DFT results

| crystal | space group | case | method | remark | result | measured |
|---|---|---|---|---|---|---|
| AlSiP3 | Pnma | reaction: uptake_O2 | the RPA on a reaction (on r2SCAN's orbitals, with some energies from r2SCAN) | from its rivals | RPA-calculated energy liberated on incorporation of O2 9.03 eV per molecule | - |
| pyrochlore Tm2Mn2O7 | - | - | r2SCAN | - | atomic volume 10.7 A^3/atom | - |
| MgCd2Se3 | Imm2 | - | r2SCAN+rVV10 | - | lattice thermal conductivity κa at 300 K from r2SCAN BTE calculations 5.61 W/(m·K); b-axis lattice thermal conductivity at 300 K from the Boltzmann transport equation with r2SCAN 4.22 W/(m·K); c-axis phonon thermal conductivity κph at T = 300 K (Boltzmann transport equation, r²SCAN meta-GGA) 4.96 W/(m·K); Λ50 at 300 K (phonon BTE, r2SCAN) 120.2 nm; isotope-pure κph at T = 300 K, averaged over directions (BTE, r2SCAN) 5.02 W/(m·K); 4-phonon to total scattering rate ratio for heat-carrying modes (phonon BTE, r2SCAN, 300 K) 21.4 % | - |
| Mg3ZnS4 | Pmn21 | - | HSE06 | - | E_f -1.42 eV atom⁻¹ | - |
| YScNi | P21/m | - | r2SCAN | - | room-temperature resistivity 141.1 μΩ-cm | - |
| Li4CdIn3 | P-4m2 | (112) surface | r2SCAN+rVV10 | - | work function 4.08 eV | - |
| Li2Mn3(BO3)3 | P1 | - | r2SCAN+U | - | volumetric mass density 3.34 g/cc; E_compound − E_competing phases 65 meV/atom | - |
| Ca2FeO3Cl | P4/nmm | - | HSE06 | - | computed smallest valence-to-conduction band separation at the same k-point 3.90 eV | band gap = 2.19 eV (ellipsometry) |